Simulation summary

Task: estimate the DFT (PBE) result for Ti2LuCsO6 (P4/mmm).
Answer: cell volume per atom 12.3 Å3/atom

Task: estimate the DFT-LDA result for NiCo3Ge4 (R3).
Answer: cell volume per atom 11.7 Å3/atom

Q: What does r2SCAN meta-GGA give for InGa2P3 (P3m1) ((0001) biaxial strain, ε = -1.5%)?
A: The cell volume per atom is 21.5 Å3/atom.

Task: estimate the PET-OMat-S (machine-learned potential) result for magnesium aluminate (Imma) ((010) biaxial strain, ε = +1.2%).
Answer: cell volume per atom 9.7 Å3/atom
When unstrained MgAl2O4 (Fd-3m) is measured, the volume is 9.45 Å³/atom (diffraction).

Q: What does DFT-LDA give for W2SSe3 (P3m1)?
A: The cell volume per atom is 19.1 Å3/atom.

Q: What does SevenNet-0 (machine-learned potential) give for FeLiF4 (I41/amd) (remark: not the ground state)?
A: The cell volume per atom is 11.6 Å3/atom.

Q: What does revPBE give for PdNi3Ge4 (Pm)?
A: The cell volume per atom is 14.9 Å3/atom.

Q: What does MACE-MPA-0 (machine-learned potential) give for SnMgO2 (P-6m2)?
A: The cell volume per atom is 15.5 Å3/atom.

Q: What does DFT (PBEsol) give for SnHfO4 (P4/nbm)?
A: The cell volume per atom is 11.0 Å3/atom.

Q: What does EAM (force field) give for CoAg (Cmmm)?
A: The cell volume per atom is 14.3 Å3/atom.

Task: estimate the PET-OMAD-S (machine-learned potential) result for Bi2Sn2Ni3 (C2/m) ((001) biaxial strain, ε = +3%).
Answer: cell volume per atom 19.4 Å3/atom

Task: estimate the DFT-LDA result for Ni (Im-3m).
Answer: cell volume per atom 10.1 Å3/atom
Experimentally, Ni (Fm-3m) has a volume of 10.94 Å³/atom (293 K, diffraction).

Q: What does PET-OMAD-S (machine-learned potential) give for CSn2 (Imma)?
A: The cell volume per atom is 20.3 Å3/atom.

Q: What does SevenNet-0 (machine-learned potential) give for Nb2Zr2SrBa3O12 (I4mm)?
A: The cell volume per atom is 14.8 Å3/atom.

Task: estimate the PET-OMAD-S (machine-learned potential) result for In3Ag12Au (Pmmm) (+1.6% axial strain in the [010] direction).
Answer: cell volume per atom 17.5 Å3/atom

Q: What does SevenNet-0 (machine-learned potential) give for CrTiCa2O6 (P4/mmm)?
A: The cell volume per atom is 11.4 Å3/atom.